SevenNet-0 (machine-learned potential) run on BiIn2GaS6 (R3) finished: enthalpy of formation = -0.44 eV atom⁻¹
r2SCAN run on MoZrSe4, sheet, on the lattice of MoReSe4 finished: D(E) averaged from about 0.2 eV below to about 0.2 eV above EF = 0.472 states/eV per atom
PBE run on Sn2ZnO3, 2D sheet, +4% biaxial strain in its plane finished: VBM depth below vacuum = 4.99 eV
r2SCAN run on Lu (P63/mmc) finished: D(E) averaged from about 0.2 eV below to about 0.2 eV above EF = 1.665 states/eV per atom, avg. Fermi velocity vF = 3.035 10⁵ m/s
vdW-DF-C09 run on BaLaBiCl8 (#5), +2% uniaxial strain along [010], other dimensions held (remark: doubtful) finished: electron effective mass m* = 1.10 m0
LDA run on MoW3S8 (R3m), -2.25% biaxial strain in the (0001) plane, other dimensions held finished: theoretical band gap Eg = 0.78 eV [lab value: Mo0.25W0.75S2 (R3m): optical gap 1.9 eV (nanostructure, 1 layer, 295 K, reflectance contrast)]
LAK run on tetragonal GeO2, -1% biaxial strain in the (001) plane finished: electron effective mass m* = 0.25 m0
PBE+D3(BJ) run on HgZnSbI (P3m1), on the lattice of HgZnAsI finished: average distance from each atom to its closest neighbor = 2.598 Å, average Sb-site bond length (4 nearest neighbors) = 2.512 Å